formula	symmetry	system	method	remark	result	experiment
NaLiNb2O6	P-31c	-	r²SCAN	-	average volume per atom 12.1 Å³/atom	-
SbF4	Cm	-	r2SCAN+D4	-	density 4.20 g/cm^3; formation energy ΔEcp relative to the most competing phases 92 meV/atom	-
Rb4Ta3SbO12	R-3m	-	G0W0 with spin-orbit coupling	-	computed VBM–CBM gap 5.18 eV	-
KSnSb	R3m	-	r2SCAN+rVV10	-	average volume per atom 36.2 Å³/atom	KSnSb (P63mc): volume = 35.89 Å³/atom (diffraction)
Li2SrAg2	I4/mmm	-	PBEsol	-	phonon-limited electrical resistivity at 300 K in the lowest-resistivity direction 6.90 μΩ·cm; ratio of the largest to the smallest principal resistivity 2.58; resistivity due to phonon scattering at 77 K, calculated with Ziman's formula 2.13 μΩ·cm; temperature coefficient of resistivity (TCR) due to electron-phonon scattering at 300 K 0.36 % per K; Drude relaxation time at 300 K 16.7 fs; plasma frequency (PBEsol) 5.01 eV	-
KNaAl2O4	I-4	-	r²SCAN	-	density 2.80 g/cm^3; cohesive energy 5.33 eV atom⁻¹	-
MgAl2	I4/mmm	-	PBEsol	-	electrical resistivity at 300 K 4.6 μΩ·cm	-
BeIBr	Pmm2	-	r2SCAN+rVV10	-	magnetization M 0.00 μB/atom	-
KBiF4	Pmmn	-	r²SCAN	-	average volume per atom 16.9 Å³/atom	-
NaZrReH6	F-43m	-	an optimally tuned hybrid (PBE-based, with a spin-orbit correction)	-	computed direct–fundamental bandgap difference (optimally tuned hybrid functional) 0.29 eV	-
Li2CuAs	F-43m	-	r2SCAN+rVV10	without LO-TO splitting	maximum zone-center phonon frequency (no LO-TO splitting) 407 cm^-1	-
Tl3InCl4	Im-3m	-	r2SCAN+rVV10	-	ΔHf -1.15 eV atom⁻¹	-
Ba2Al2GeSi	Imm2	-	r2SCAN+rVV10	-	density 4.32 g/cm^3; formation energy ΔEcp relative to the most competing phases 102 meV/atom; cohesive energy 3.91 eV atom⁻¹; total density of states (TDOS) at EF 0.59 per eV per atom	-
K2SiO3 (potassium metasilicate)	Cmcm	-	r2SCAN+rVV10	without LO-TO splitting	maximum zone-center phonon frequency (no LO-TO splitting) 1028 cm^-1	-
KSeS	I-42d	temperature: 300	Boltzmann equation in r2SCAN+rVV10	-	lattice thermal conductivity (κxx + κyy + κzz)/3 at 300 K (r2SCAN, BTE) 0.42 W/m·K; κ_lat along the lowest-conductivity axis (T = 300 K, BTE, r²SCAN) 0.35 W/m·K; ratio of maximum to minimum directional lattice thermal conductivity at 300 K from the Boltzmann transport equation with the r2SCAN functional 1.26; mean fractional phonon linewidth ⟨Γ/ω⟩ at T = 300 K from vdW-corrected r²SCAN 7.1 %; wave-like tunneling fraction of the lattice thermal conductivity at 300 K from r2SCAN with van der Waals corrections 53 %	-
Sr2PbSe2S	Imm2	-	r2SCAN+rVV10	-	average volume per atom 29.1 Å³/atom	-
Li2In3	P4/mmm	-	r2SCAN, from the optical spectrum	-	intraband plasma frequency 6.81 eV	-
MgHg2	P6222	-	r²SCAN	-	ΔHf -0.13 eV atom⁻¹	MgHg2 (I4/mmm): formation enthalpy = -60.5 kJ/mol (298 K, Knudsen effusion mass spectrometry)
BaSbSe2I	Cmcm	-	PBE	-	ΔHf -1.03 eV atom⁻¹	-
FeSi-type TcSi	-	-	r²SCAN	-	electrical resistivity at 300 K 68.1 μΩ·cm	-
RbAlCl4	I4_1/a	-	r2SCAN+rVV10	-	average volume per atom 29.4 Å³/atom	-
RbSbS2	C2/c	gap: own, wavelength: 589, thickness: 500	r2SCAN with independent particles and r2SCAN's gap, where absorption reaches 1 per μm	by direct transitions alone, 0.22 eV above the indirect gap	photon energy at which the absorption coefficient reaches 1 μm⁻¹ 2.22 eV	-
RbKPtP2	Cmcm	-	HSE06	-	computed VBM–CBM gap 1.39 eV	-
Li2Sn2Ge	P4/mbm	-	r²SCAN	-	average volume per atom 20.9 Å³/atom	-